Crystal; Symmetry; Case; Method; Remark; Computed energy gap [eV]; expt.
MgP4; P21/c; -; HSE06; -; 1.22; -
Hf₂Ge; I4/mcm; -; TASK; -; 0.00; band gap 0 eV (metallic, no gap)
Ga₄Te₃Se₃; P1; at a pressure of 4 GPa; PBEsol; -; 0.83; -
Sr₂TaNO₃; Cmcm; -; DD-r2SCANH; -; 2.62; -
CrNb₂CN₂; Immm; +3% (010) biaxial strain, out-of-plane dimension fixed; r2SCAN; -; 0.00; -
Cu3Au-type TiPt₃; -; at a pressure of 4 GPa; HSE06; -; 0.00; -
MgHg₅S₅Se; Cm; -; r2SCAN; -; 0.18; -
CuInSn; F4̄3m; -; r2SCAN; -; 0.00; -
Cs₂MoF₅; P4/mmm; -; GW (G₀W₀@r2SCAN); not the ground state; 4.75; -
ScAuAg₂; I4/mmm; -; PBEsol; -; 0.00; -
ZrO₂; P4₂/nmc; -; MN15; -; 7.51; band gap 5.8 eV (tetragonal)
Ta2Ru3VN6; P-6m2; -; HISS; -; 0.00; -
HfAu; P4/nmm; -; MS2; -; 0.00; -
VNi₅; C2/m; +1.5% [001] uniaxial strain; r2SCAN+rVV10; -; 0.00; -
In₅Sb₃S₃; Pmm2; at the lattice parameters of In₅Sb₃Se₃; HSE06; -; 0.33; -
Zn₄SSe₂Te; R3m; -; HSE06; -; 1.34; -